| crystal | symmetry | case | observed | method | result |
|---|---|---|---|---|---|
| ordered TiSi0.5Ge0.5 | Pmmm | +3% biaxial strain in the (001) plane | - | SCAN | electronic DOS in a window of about ±0.2 eV centered on the Fermi energy 0.511 states/eV per atom |
| PdNa2C2 | P-3m1 | - | smallest direct gap = 2.09 eV (powder, diffuse reflectance) | HSE06@PBE | computed band-gap energy 1.6 eV |
| Hf2NbO6 | P-3m1 | - | - | TPSS | electronic DOS in a window of about ±0.2 eV centered on the Fermi energy 0.682 states/eV per atom |
| Ti8CN3 | C222 | +1% biaxial strain in the (001) plane | - | DFT-PBEsol | atomic volume 13 A^3/atom |